DFT results

- HInO2 [Pmn21]: DFT-r2SCAN V/N 10.0 Å3/atom [experiment: volume = 9.80 Å³/atom (diffraction)]
- TiNbSi$_2$ [Cmmm, No. 65]: DFT (LDA) D(E) averaged from about 0.2 eV below to about 0.2 eV above E$_F$ 0.551 states/eV per atom, average Fermi velocity 4.172 10⁵ m/s